Computed values

| formula | space group | case | measured | method | result |
|---|---|---|---|---|---|
| tetragonal Mn1 Nb1 O4 | I4$_1$md | transition: Curie | - | r²SCAN fit to orders, mean field | mean-field Curie temperature from energy mapping 157 K |
| tetragonal Cs1 Na2 Se4 Ta1 | I$\bar{4}$2m | - | - | r²SCAN+rVV10 | formation energy from the elements -1.22 eV/atom |
| Ba2SrSb2 | P3m1 | - | - | r²SCAN | D$_{calc}$ 4.68 g/cm^3; formation energy with respect to competing phases 28 meV per atom; cohesive energy per atom 3.45 eV/atom |
| rhombohedral Ba2 O9 Sr1 Y4 | R3c | - | - | BEEF-vdW | magnetic moment 0.00 μB per atom |
| orthorhombic Ba1 O6 Pb1 Si2 | Cmcm | - | - | r²SCAN | D$_{calc}$ 5.26 g/cm^3; formation energy with respect to competing phases -18 meV per atom; cohesive energy per atom 5.95 eV/atom |
| tetragonal Br6 Rb2 Ta1 | I4/mmm | - | - | r²SCAN+rVV10 | formation energy from the elements -1.51 eV/atom |
| tetragonal Ag1 F4 Y1 | I4/mcm | - | - | r²SCAN | formation energy from the elements -3.35 eV/atom |
| L12 TiRh$_3$ | - | - | density 10.51 g/cm³ | PBE | D$_{calc}$ 10.39 g/cm^3; formation energy with respect to competing phases -110 meV per atom; cohesive energy per atom 6.24 eV/atom; N(E$_F$) 0.93 per eV per atom |
| trigonal Al1 Ba1 H1 Si1 | P3m1 | - | - | r²SCANh | calculated band-gap energy 1.35 eV |
| orthorhombic F2 O1 V1 | Pna2$_1$ | - | - | r²SCAN+U | max. AM spin splitting 0.01 eV; mean altermagnetic spin-splitting energy ⟨ΔE⟩ 0.003 eV; stabilization energy of the best altermagnetic state over the best non-altermagnetic state 0.1 meV per magnetic atom |
| lithiated spinel LiTiO$_2$ | - | nonmagnetic calculation | - | r²SCAN+U | volume per atom 9.0 Å³ per atom |
| orthorhombic Al1 Cu1 Ti1 | Cmcm | - | - | PBE | magnetic moment 0.36 μB per atom |
| tetragonal B4 Cr5 Ru1 | P4/m | - | - | PBE | bulk modulus 303 GPa |
| β-BiI | - | - | volume 39.78 Å³/atom (diffraction) | r²SCAN+D3 | volume per atom 40.9 Å³ per atom |
| Mg2RhSe4 | Imma | - | - | r²SCAN | formation energy from the elements -0.89 eV/atom |
| tetragonal Al3 Pd1 W6 | P4/mmm | - | - | PBE | formation energy from the elements -0.05 eV/atom |
| tetragonal Hf1 Na1 O8 Ta1 W1 | I$\bar{4}$ | - | - | r²SCAN | D$_{calc}$ 8.39 g/cm^3; formation energy with respect to competing phases 80 meV per atom; cohesive energy per atom 6.70 eV/atom |
| cubic Hg1 I2 | Pa$\bar{3}$ | - | Hg1 I2 (P42/nmc): band gap 2.15 eV (298 K) | HSE06 | calculated direct band gap 2.78 eV |
| Mg2HgZn2Se5 | I-4m2 | - | - | r²SCAN+rVV10 | magnetic moment 0.00 μB per atom |
| orthorhombic I3 Mn1 P1 Zn2 | Pmm2 | - | - | r²SCAN | volume per atom 30.6 Å³ per atom |
| orthorhombic As1 Au1 Li2 | Cmcm | - | - | r²SCAN | magnetic moment 0.00 μB per atom |
| cubic C1 Ir1 Lu1 | P2$_1$3 | - | - | PBE | calculated band-gap energy 0.00 eV |
| RbLiMn2As2 | P4/nmm | - | - | r²SCAN+rVV10 | calculated direct band gap 1.27 eV |
| triclinic C$_4$H$_4$N$_2$Br$_2$ | P$\bar{1}$ | - | volume 13.69 Å³/atom (174 K, diffraction) | r²SCAN+D4 | volume per atom 13.5 Å³ per atom |